Calculated properties

Ba₃ZrSn₂O₉ in P3̄m1, No. 164 / SevenNet-0+D3(BJ) (machine-learned potential) (remark: without LO-TO splitting) / maximum zone-center phonon frequency (no LO-TO splitting): 752 cm⁻¹
SrCaHf₂O₆ in P4/mmm, No. 123, at 6 GPa / LDA / change in cell volume: -2.907 %
B1 CsI, +3% isotropic strain within the (001) plane / PBE+D3(BJ)+SOC / volume per atom: 60 Å³ per atom [lab value: unstrained CsI (Pm-3m): volume 47.62 Å³/atom (diffraction)]
NiPt in Pm3̄m, No. 221, at 1.5 GPa / PBE / DOS within ~0.2 eV of EF: 1.724 states/eV per atom / mean Fermi speed: 3.132 10⁵ m/s